How well do first-principles methods describe CaGaGeH (P3m1)?

Volume: calculated: SevenNet-l3i5 (machine-learned potential) 17.95 Å³/atom; r²SCAN 17.49 Å³/atom; PBE0 17.58 Å³/atom; PET-OMAD-S (machine-learned potential) 16.93 Å³/atom; r2SCAN+D3(BJ) 17.23 Å³/atom; PW91 17.96 Å³/atom; PBEsol 16.98 Å³/atom; SevenNet-0+D3(BJ) (machine-learned potential) 17.02 Å³/atom; PBE 17.91 Å³/atom; LDA 16.43 Å³/atom; HSE06 17.71 Å³/atom; PBE+D3 17.55 Å³/atom; r2SCANh 17.44 Å³/atom; PET-OMat-S (machine-learned potential) 17.84 Å³/atom | lab: 17.90 Å³/atom (diffraction)
Lattice constant a: calculated: PBE 4.165 Å; PBEsol 4.102 Å; r²SCAN 4.114 Å | lab: 4.151 Å (diffraction)
Lattice constant c: calculated: r²SCAN 4.774 Å; PBE 4.81 Å; PBEsol 4.656 Å | lab: 4.8 Å (diffraction)